First-principles data

Q: What does r²SCAN give for orthorhombic CaAgIn2 [Cmcm]?
A: The volume is 24 Å³ per atom.

Task: estimate the r²SCAN result for orthorhombic ScPd2 [Pnma].
Answer: volume 16 Å³ per atom

Q: What does r²SCAN give for NbPt9Sn2 [P4/mmm]?
A: The volume is 16 Å³ per atom.

Task: estimate the r²SCAN+U result for tetragonal NiCoCrO4 [P4_122].
Answer: volume 10 Å³ per atom

Task: estimate the r²SCAN result for tetragonal La2Pt4CuZn3 [P-4m2].
Answer: volume 19 Å³ per atom

Q: What does r²SCAN+U give for orthorhombic Sr6Ca2MnFe7O24 [Cmm2]?
A: The volume is 11 Å³ per atom.

In experiments on Pd5Ga3 (Pbam), the volume is 14.35 Å³/atom (diffraction).
Task: estimate the r²SCAN result for orthorhombic Pd5Ga3 [Cmmm].
Answer: volume 15 Å³ per atom

Task: estimate the r²SCAN result for monoclinic CaPtSi [P2_1/c].
Answer: volume 20 Å³ per atom

Task: estimate the r²SCAN result for tetragonal Zr2Rh2Au [P4/mbm].
Answer: volume 18 Å³ per atom

Q: What does r²SCAN give for warwickite-type MgScO(BO3)?
A: The volume is 10 Å³ per atom.

Task: estimate the r²SCAN+U result for Zn2Co3O8 [P63mc].
Answer: volume 10 Å³ per atom

Task: estimate the r²SCAN result for tetragonal MgIr4Si6 [I-42m].
Answer: volume 16 Å³ per atom

As measured, C4H8CdO6 (P21/c) has a volume of 9.97 Å³/atom (293 K, diffraction).
Q: What does r²SCAN+rVV10 give for monoclinic C4H8CdO6 [P2_1/c]?
A: The volume is 10 Å³ per atom.

Task: estimate the r²SCAN result for monoclinic Na2CeCu2S4 [C2/m].
Answer: volume 20 Å³ per atom

Q: What does r²SCAN give for orthorhombic Na2CrH5 [Pnma]?
A: The volume is 11 Å³ per atom.

Task: estimate the r²SCAN result for monoclinic Sc6NiGa3 [P2_1/m].
Answer: volume 19 Å³ per atom